Calculated properties

HSE06@PBE gives N₈Si₃Zr₃ (No. 146) a calculated bandgap of 3.9 eV.

HSE06@PBE predicts that CO₈Si₃ (No. 5) has a calculated bandgap of 7.9 eV.

DFT-PBEsol gives chalcopyrite AgGaS₂ (No. 122) a calculated bandgap of 0.8 eV. In experiments on it, the band gap is 2.7 eV (chalcopyrite, 298 K).

DFT-PBEsol predicts that As₂GaIn₃N₂ (No. 115) has a calculated bandgap of 0.0 eV.

hybrid DFT (HSE06) predicts that GeHfO₄ (No. 18) has a calculated bandgap of 4.9 eV.

HSE06@PBE gives Ba₃P₂SZn (No. 123) a calculated bandgap of 1.0 eV.

GFN1-xTB (tight binding) gives an atomically thin sheet of HfNb₂Se₈Zr a calculated bandgap of 0.0 eV.

PBE0@PBE predicts that Ga₂O₄Pb (No. 40) has a calculated bandgap of 5.5 eV.

DFT-PBE gives Ge₉Si (No. 119) (+3.38% shear strain between [001] and [110]) a calculated bandgap of 0.0 eV.

DFT (r2SCAN) predicts that SnSiO4 (C2/m) (-1% biaxial strain in the (100) plane) has a calculated bandgap of 3.3 eV.

PBE+D3(BJ) gives HfSe₁₀Ti₄ (No. 164) (-1.6% biaxial strain in the (0001) plane) a calculated bandgap of 0.0 eV.

HSE06@PBE predicts that Ge₃N₈Si₃ (No. 5) (+1% uniaxial strain along [100]) has a calculated bandgap of 4.2 eV.

HSE06@PBE gives SSeZn₂ (No. 115) (+0.5% biaxial strain in the (001) plane) a calculated bandgap of 2.5 eV.

PBE+D3(BJ) gives CaF₂ (No. 26) a calculated bandgap of 6.3 eV. When CaF2 (Fm-3m) is measured, the band gap is 12.0 eV.

hybrid DFT (HSE06) gives Ge₃Si₂Sn (No. 21) a calculated bandgap of 0.9 eV.

DFT-PBE gives NaOH (R3m) a calculated bandgap of 3.5 eV.

TPSS predicts that Al₂As₂In₂PSb (No. 25) has a calculated bandgap of 0.6 eV.

DFT-PBE gives Ca₂O₆TaTi (No. 123) a calculated bandgap of 0.0 eV.

rSCAN gives wurtzite MgTe (P63mc) (-3.6% biaxial strain in the (0001) plane, other dimensions held) a calculated bandgap of 3.4 eV. As measured, unstrained MgTe (β, wurtzite, P63mc) has a band gap of 3.49 eV (direct).

DFT-PBEsol predicts that HfO₄Sn (No. 65) (+1% biaxial strain in the (001) plane, other dimensions held) has a calculated bandgap of 2.2 eV.

DFT-PBEsol predicts that MgHg3Te4 (Pm) has a calculated bandgap of 0.0 eV.

PBE+D3 predicts that AlAsBrCu (No. 160) has a calculated bandgap of 0.0 eV.

BLYP gives CuNi₃ (No. 139) (at 6 GPa) a calculated bandgap of 0.0 eV.

DFT (r2SCAN) gives Mg₃Se₂SnTe₂ (No. 47) (+1.5% uniaxial strain along [001]) a calculated bandgap of 0.0 eV.